Compound & Symmetry & Case & Method & Remark & Result & lab value \\
\hline
orthorhombic Zr2In & Cmcm & - & MACE-MPA-0 (machine-learned potential) & - & shear modulus (VRH average) 37.31 GPa; aggregate Young's modulus Y (VRH) 98.80 GPa; Poisson's ratio (Hill) 0.324; polycrystalline longitudinal sound velocity 4.415 km s⁻¹; polycrystalline transverse sound velocity 2.253 km s⁻¹; ΘD (elastic) 266.7 K & - \\
rhombohedral H4MnBi3NS6 & R3 & - & GGA-PBEsol & - & shear modulus (VRH average) 15.97 GPa; aggregate Young's modulus Y (VRH) 40.27 GPa; C11 44.66 GPa; C12 21.78 GPa; C13 16.21 GPa; C33 54.97 GPa & - \\
tetragonal CuCd2ScTe4 & I-42m & at the lattice parameters of CuCd2GaTe4 & PET-MAD-S 1.6 (machine-learned potential) & - & shear modulus (VRH average) 8.34 GPa; aggregate Young's modulus Y (VRH) 23.81 GPa; C11 60.26 GPa; C12 52.27 GPa; C13 51.56 GPa; C33 61.52 GPa & - \\
orthorhombic PdPb & Cmcm & - & PET-MAD-S 1.6 (machine-learned potential) & - & shear modulus (VRH average) 18.69 GPa; aggregate Young's modulus Y (VRH) 51.91 GPa; Poisson's ratio (Hill) 0.389; polycrystalline longitudinal sound velocity 2.956 km s⁻¹; polycrystalline transverse sound velocity 1.261 km s⁻¹; ΘD (elastic) 151.1 K & - \\
cubic Ba6SnO8 & Fm-3m & - & GGA-PBEsol & - & shear modulus (VRH average) 37.67 GPa; aggregate Young's modulus Y (VRH) 97.58 GPa; C12 51.02 GPa; C44 34.65 GPa; Poisson's ratio (Hill) 0.295 & - \\
orthorhombic La2FeO4 & Fmmm & - & CHGNet 0.3.0 (machine-learned potential) & - & shear modulus (VRH average) 41.30 GPa; aggregate Young's modulus Y (VRH) 112.0 GPa; largest normal-mode wavenumber at the simulation cell's Brillouin-zone center 750.1 cm^-1; Poisson's ratio (Hill) 0.356; polycrystalline longitudinal sound velocity 5.292 km s⁻¹; polycrystalline transverse sound velocity 2.500 km s⁻¹ & - \\
tetragonal SnCd2S2Se & I4mm & - & MACE-MPA-0 (machine-learned potential) & - & shear modulus (VRH average) 21.62 GPa; aggregate Young's modulus Y (VRH) 57.13 GPa; C11 88.00 GPa; C12 47.23 GPa; C13 35.54 GPa; C33 71.80 GPa & - \\
SrAg2Sn2 & Pmmn & - & PET-OMat-S (machine-learned potential) & - & shear modulus (VRH average) 14.79 GPa; aggregate Young's modulus Y (VRH) 40.28 GPa; Poisson's ratio (Hill) 0.362; polycrystalline longitudinal sound velocity 3.162 km s⁻¹; polycrystalline transverse sound velocity 1.472 km s⁻¹; ΘD (elastic) 165.9 K & - \\
monoclinic In5N2Sb3 & Cm & - & PET-MAD-S 1.6 (machine-learned potential) & - & shear modulus (VRH average) 25.81 GPa; aggregate Young's modulus Y (VRH) 68.18 GPa; Poisson's ratio (Hill) 0.321; polycrystalline longitudinal sound velocity 3.932 km s⁻¹; polycrystalline transverse sound velocity 2.020 km s⁻¹; ΘD (elastic) 229.1 K & - \\
hexagonal Nb2VC & P63/mmc & - & SevenNet-l3i5 (machine-learned potential) & - & shear modulus (VRH average) 48.17 GPa; aggregate Young's modulus Y (VRH) 132.2 GPa; C11 240.5 GPa; C12 127.7 GPa; C13 140.1 GPa; C33 265.4 GPa & - \\
rhombohedral MgCu4P2 & R-3m & - & SevenNet-0 (machine-learned potential) & - & shear modulus (VRH average) 15.53 GPa; aggregate Young's modulus Y (VRH) 44.54 GPa; C11 181.5 GPa; C12 135.7 GPa; C13 73.67 GPa; C33 131.6 GPa & - \\
trigonal Sn2Zr2S7Se & P3m1 & - & PET-OMat-S+D3(BJ) (machine-learned potential) & - & shear modulus (VRH average) 24.98 GPa; aggregate Young's modulus Y (VRH) 61.91 GPa; C11 130.6 GPa; C12 32.77 GPa; C13 13.15 GPa; C33 40.04 GPa & - \\
tetragonal ordered Mg0.25Zn0.75Co & P4/mmm & - & GGA-PBEsol & doubtful: the cell is unstable against strain in DFT & shear modulus (VRH average) 47.77 GPa; aggregate Young's modulus Y (VRH) 129.2 GPa; C11 184.3 GPa; C12 148.5 GPa; C13 124.0 GPa; C33 162.4 GPa & - \\
trigonal NaMgBiI6 & P312 & - & GGA-PBEsol & - & shear modulus (VRH average) 6.22 GPa; aggregate Young's modulus Y (VRH) 16.40 GPa; C11 28.65 GPa; C12 13.96 GPa; C13 9.14 GPa & - \\
tetragonal Mn2Ir4TlAl & P4/mmm & - & PET-OMat-S (machine-learned potential) & not the ground state & shear modulus (VRH average) 74.08 GPa; aggregate Young's modulus Y (VRH) 196.2 GPa; C11 278.6 GPa; C12 114.3 GPa; C13 162.8 GPa; C33 240.8 GPa & - \\
InAsS2 & C2/m & - & PET-OMat-S (machine-learned potential) & - & shear modulus (VRH average) 15.66 GPa; aggregate Young's modulus Y (VRH) 40.37 GPa; Poisson's ratio (Hill) 0.289; polycrystalline longitudinal sound velocity 3.630 km s⁻¹; polycrystalline transverse sound velocity 1.977 km s⁻¹; ΘD (elastic) 220.8 K & - \\
monoclinic PbCd2Te3 & C2/c & - & PET-OMAD-S (machine-learned potential) & - & shear modulus (VRH average) 20.73 GPa; aggregate Young's modulus Y (VRH) 54.27 GPa; Poisson's ratio (Hill) 0.309; polycrystalline longitudinal sound velocity 3.101 km s⁻¹; polycrystalline transverse sound velocity 1.630 km s⁻¹; ΘD (elastic) 176.8 K & - \\
trigonal GeGaBiSe & P3m1 & at the lattice parameters of GeGaSbSe & r2SCAN+D3(BJ) & - & shear modulus (VRH average) 17.81 GPa; aggregate Young's modulus Y (VRH) 45.41 GPa; C11 96.89 GPa; C12 27.20 GPa; C13 20.55 GPa; C33 28.63 GPa & - \\
monoclinic In3CdBi & P21/m & - & SevenNet-l3i5 (machine-learned potential) & doubtful: it relaxed to a cell whose proportions differ from the given one's by over 8% & shear modulus (VRH average) 3.83 GPa; aggregate Young's modulus Y (VRH) 11.04 GPa; Poisson's ratio (Hill) 0.441; polycrystalline longitudinal sound velocity 2.169 km s⁻¹; polycrystalline transverse sound velocity 0.704 km s⁻¹; ΘD (elastic) 78.01 K & - \\
Co3AgAl3 & I4mm & - & PET-OMat-S (machine-learned potential) & - & shear modulus (VRH average) 21.31 GPa; aggregate Young's modulus Y (VRH) 59.93 GPa; C11 163.2 GPa; C12 73.51 GPa; C13 85.77 GPa; C33 139.3 GPa & - \\
scheelite CaWO4 & - & - & r²SCAN & - & shear modulus (VRH average) 37.99 GPa; aggregate Young's modulus Y (VRH) 99.20 GPa; C11 152.5 GPa; C12 68.31 GPa; C13 48.06 GPa & shear modulus = 37 GPa, Young's modulus = 96 GPa, C11 = 141 GPa (scheelite, single crystal, 298 K), C12 = 63.5 GPa (300 K, ultrasound velocities), C13 = 50.4 GPa (single crystal, 293 K) \\
triclinic C24H15F6O8PSe8 & P-1 & - & SevenNet-l3i5+D3(BJ) (machine-learned potential) & - & shear modulus (VRH average) 5.49 GPa; aggregate Young's modulus Y (VRH) 14.37 GPa; Poisson's ratio (Hill) 0.309 & - \\
monoclinic GaBr2 & C2/m & - & rev-vdW-DF2 & - & shear modulus (VRH average) 7.50 GPa; aggregate Young's modulus Y (VRH) 18.85 GPa; relative energy vs. the Cm polymorph 1.54 meV atom⁻¹; Poisson's ratio (Hill) 0.258 & - \\
monoclinic TeAsI & C2/m & - & PET-MAD-S 1.6+D3(BJ) (machine-learned potential) & - & shear modulus (VRH average) 5.78 GPa; aggregate Young's modulus Y (VRH) 15.83 GPa; relative energy vs. the P3m1 polymorph 0.23 meV atom⁻¹; Poisson's ratio (Hill) 0.369 & - \\